ordered Hf$_{0.5}$Ti$_{0.5}$O$_2$ in No. 13, under uniaxial strain of -1% in the [001] direction | DFT (PBE) | calculated bandgap energy 3.14 eV; vs experiment: Hf0.5Ti0.5O2 (orthorhombic, Pbcn): optical gap = 3.42 eV (nanostructure, nanocrystalline sputtered film, allowed indirect transition, optical transmission)
Mo4SSeTe6 in Pm, uniaxial strain ε = -1% along [010] | HSE06@PBE | calculated minimum direct band gap 1.182 eV
SiGe in P-3m1 | PET-OMAD-S (machine-learned potential) | volume per atom 21.2 Å³ per atom
NiCaGeH in No. 129, (100) biaxial strain, ε = -1% | PET-OMat-S (machine-learned potential) | volume per atom 15.2 Å³ per atom; vs experiment: unstrained NiCaGeH (P4/nmm): volume = 15.56 Å³/atom (diffraction)
SnZrBa$_2$O$_6$ in No. 123 | DFT (PBEsol) (remark: doubtful) | static dielectric constant κ 30.6
CaF2-type CoSi$_2$, +2.4% biaxial strain in (001), no Poisson relaxation | GFN1-xTB (tight binding) | lowest optical phonon frequency at Γ (imaginary shown as negative) 250.6 cm^-1
SiO$_2$ in No. 227, (111) biaxial strain, ε = -1% | DFT (PBEsol) | strain energy 3.061 meV/atom | half-trace of the in-plane stress tensor (compression negative) -2.842 GPa
Rb$_4$SeS$_4$ in No. 215, [110]–[001] shear strain: +4.5% | HSE06@PBE | calculated bandgap energy 1.87 eV
PbSi5Ge4C2 in Cm, +1.5% biaxial strain in the (001) plane | PET-OMat-S (machine-learned potential) | strain energy 4.470 meV/atom | half-trace of the in-plane stress tensor (compression negative) 2.460 GPa
6R-CaGe$_2$ | PBE+D3(BJ) | calculated bandgap energy 0.00 eV
VZrHfN$_3$ in No. 156 | DFT (PBEsol) (remark: doubtful) | formation energy from the elements -1.66 eV atom⁻¹
AlGa$_4$PAs$_4$ in No. 160 | DFT (PBEsol) | volume per atom 22.2 Å³ per atom
In$_2$O$_3$ in No. 160 | GW (G0W0 from PBE) | calculated bandgap energy 1.18 eV; vs experiment: In2O3 (cubic bixbyite, Ia-3): optical gap = 3.75 eV
6H-ZnS in No. 186, under uniaxial strain of -3% in the [0001] direction | DFT (PBE) | calculated minimum direct band gap 2.006 eV; vs experiment: unstrained ZnS (6H, P63mc): band gap = 3.84 eV
Na4MnN2S in P4/mmm | r2SCAN meta-GGA | unit-cell parameter a 3.710 Å | cell length c 8.758 Å | ρ 2.850 g/cm3 | average nearest-neighbor distance 2.266 Å | shortest Na–neighbor distance in the first coordination shell 2.384 Å
PbSi3C2Ge2 in Cmm2, at 5 GPa | r2SCAN meta-GGA | unit-cell parameter a 6.256 Å | b 7.803 Å | cell length c 5.284 Å | ρ 5.932 g/cm3 | average nearest-neighbor distance 2.079 Å | mean Pb-site bond distance (CN = 4) 2.554 Å